First-principles data

Within r2SCAN+rVV10, In₄PbBi₃ intermetallic (No. 99) is found to have a calculated energy band gap of 0.00 eV.

Sr₂Pr₂As₃Br (No. 166) was studied in HSE06 (remark: 4f levels left out), where its calculated energy band gap equals 0.45 eV.

CsIn(TeO₃)BrCl (No. 14) was studied in HSE06, where its calculated energy band gap equals 4.33 eV.

Within HSE06, TlYO₃ (thallium yttrium oxide) (No. 165) is found to have a calculated energy band gap of 2.21 eV.

KSnAsTe (No. 127) was studied in HSE06, where its calculated energy band gap equals 0.71 eV.

Within r2SCAN+rVV10, NaBiSb (P-6m2) is found to have a calculated energy band gap of 0.00 eV.

Within HSE06, Ag2InAlTe4 (Pmn21) is found to have a calculated energy band gap of 1.09 eV.

When PdSeS (PdS2 type) is measured, the band gap is 0.65 eV. Within HSE06, PdSeS (No. 29) is found to have a calculated energy band gap of 0.80 eV.

AlSi₄C₄N (No. 160) was studied in HSE06, where its calculated energy band gap equals 2.09 eV.

PtAg intermetallic (No. 187) was studied in r2SCAN, where its calculated energy band gap equals 0.00 eV.

indium antimonate (InSbO₄) (No. 14) was studied in HSE06, where its calculated energy band gap equals 2.74 eV.

Experimentally, MgAgSb (I-4c2) has a band gap of 0.16 eV (estimate from experiment). half-Heusler magnesium silver antimonide was studied in r2SCAN, where its calculated energy band gap equals 0.00 eV.